First-principles data

Within DFT-PBEsol, Sc4In3N7 (#160) (-1.5% uniaxial strain parallel to [0001]) is found to have a static ε_r of 42.
Er2BiTe (#166) (at p = 1.5 GPa) was studied in DFT-HSE06, where its electronic density of states near the Fermi level (within about 0.2 eV) equals 0.390 states/eV per atom, its degree of spin polarisation around E_F equals -8.76 % and its maximum local spin moment equals 3.017 μ_B.
Within DFT-HSE06, TaIn (P213) is found to have a calculated energy gap of 0.0 eV.
Within DFT-r2SCAN, WReS4 (#187) is found to have a calculated energy gap of 0.0 eV.
PbF3 (#225) (at the lattice parameters of SnF3) was studied in DFT-PBEsol, where its lowest zone-centre optic mode frequency (negative when imaginary) equals -95.63 cm-1, its direction-averaged optical dielectric constant equals 3.985, its isotropically averaged refractive index n(λ → ∞) equals 1.996 and its birefringence (n_e − n_o) equals 0.000.
ZrTiCo2Cu2In2 (#115) was studied in DFT-PBEsol, where its lowest zone-centre optic mode frequency (negative when imaginary) equals 62.90 cm-1.
Within DFT-r2SCAN, BaZnSi (P63/mmc) (remark: doubtful) is found to have a phonon resistivity ρ_ph perpendicular to c at room temperature of 47.32 μΩ-cm, a c-axis electron-phonon resistivity at room temperature of 139.6 μΩ-cm, a λ of 0.221 and an electronic mean free path ℓ at room temperature of 9.727 nm.
Within DFT (LDA), Ga2Al5As2Sb5 (#160) (remark: doubtful: the gap is so narrow that the bands may be inverted) is found to have a harmonic mean of the directional hole effective masses of 0.127 m₀.
lead hafnate (#160) (-1.5% (0001) biaxial strain) was studied in DFT-HSE06, where its volume per atom equals 14 Å3/atom. When unstrained PbHfO3 (Pbam) is measured, the volume is 14.10 Å³/atom (100 K, diffraction).
Within PET-OMAD-S (machine-learned potential), Ga2AlP2As (P-3m1) is found to have a VRH shear modulus G of 39.66 GPa, a Young's modulus E in the Hill approximation of 103.6 GPa, an elastic tensor component C11 of 147.4 GPa, an elastic tensor component C12 of 56.03 GPa, an elastic tensor component C13 of 66.55 GPa and an elastic tensor component C33 of 129.1 GPa.
CsRbTlInO4 (#10) was studied in DFT-HSE06, where its calculated energy gap equals 2.4 eV.
Ni2HfAs2 (P-3m1) was studied in DFT-HSE06 (remark: doubtful: it includes the strain energy of another functional's geometry), where its formation energy equals -0.7 eV/atom.
CaMg2S3 (#164) was studied in DFT-PBEsol, where its volume per atom equals 19 Å3/atom.
Within DFT-PBEsol, Bi4Al3GaO12 (#2) (at the lattice parameters of Y4Al3GaO12) is found to have a lowest zone-centre optic mode frequency (negative when imaginary) of 71.32 cm-1.
Within DFT (LDA), 3R-molybdenum disulfide (+1% uniaxial strain parallel to [1-100]) is found to have a volume per atom of 17 Å3/atom. In the lab, unstrained MoS2 (R3m) shows a volume of 17.61 Å³/atom (diffraction).
MgZn2O3 (P3m1) (+3% biaxial strain in the (0001) plane, other dimensions held) was studied in r2SCANh, where its calculated energy gap equals 2.5 eV. In the lab, MgZn2O3 (alloy, P63mc) shows a band gap of 3.99 eV (film, optical transmission).
Ag3CuIn2 (#6) was studied in DFT (LDA), where its volume per atom equals 17 Å3/atom.
TiWCAs (#186) was studied in DFT-PBEsol, where its lowest zone-centre optic mode frequency (negative when imaginary) equals 85.25 cm-1, its phonon resistivity ρ_ph perpendicular to c at room temperature equals 30.22 μΩ-cm, its c-axis electron-phonon resistivity at room temperature equals 24.25 μΩ-cm, its λ equals 0.593 and its electronic mean free path ℓ at room temperature equals 4.482 nm.
Within DFT-HSE06, MgYPdRh (#216) is found to have a calculated energy gap of 0.0 eV.
LaZn2P2 (I4/mmm) (on the lattice of LaCu2P2) was studied in PET-OMat-S (machine-learned potential) (remark: without LO-TO splitting), where its maximum zone-center phonon frequency (no LO-TO splitting) equals 303 cm-1.
Within r2SCAN+rVV10, TiSnPtSe6 (#149) is found to have a calculated smallest direct gap of 0.533 eV.
Within PET-MAD-S 1.6 (machine-learned potential), SrAg2S2 (#164) is found to have a lowest zone-centre optic mode frequency (negative when imaginary) of 64.75 cm-1.
Within DFT-PBEsol, Y2Rh3Cu (#166) is found to have a crystal density of 9.052 g/cm^3, a mean nearest-neighbour distance of 2.687 Å, a length of lattice vector a of 5.351 Å, a unit-cell edge length c of 12.21 Å and an average Rh-site bond length (6 nearest neighbors) of 2.635 Å.
Within DFT-PBEsol, TiTaHfAl5 (#123) is found to have a formation energy of -0.4 eV/atom.
Within PET-OMAD-S (machine-learned potential), layered perovskite K2SrTa2O7 (at p = 3 GPa) is found to have a volume per atom of 14 Å3/atom. Experiment gives K2SrTa2O7 (I4/mmm) at ambient pressure a volume of 14.42 Å³/atom (diffraction).
Within SCAN, Zr3Hg (#223) is found to have a volume per atom of 21 Å3/atom. In the lab, Zr3Hg (Pm-3n) shows a volume of 21.48 Å³/atom (diffraction).
Within DFT (LDA), CaLa2Ga3 (#123) is found to have a volume per atom of 24 Å3/atom.
SrZn3Ag2 (#191) (at the lattice parameters of SrAu3Ag2) was studied in AM05, where its electronic density of states near the Fermi level (within about 0.2 eV) equals 0.474 states/eV per atom.
CSe (#62) (at p = 1 GPa) was studied in vdW-DF2, where its calculated smallest direct gap equals 2.300 eV.
SnPbScI7 (#8) was studied in DFT-r2SCAN, where its lowest zone-centre optic mode frequency (negative when imaginary) equals 14.99 cm-1, its direction-averaged optical dielectric constant equals 5.852 and its isotropically averaged refractive index n(λ → ∞) equals 2.419.
Within DFT-PBEsol, Cs5CuSbAs (#160) is found to have a formation energy of -0.3 eV/atom.
Within GW (G0W0@PBEsol), BiSbTe5 (Cm) is found to have a calculated energy gap of 0.6 eV.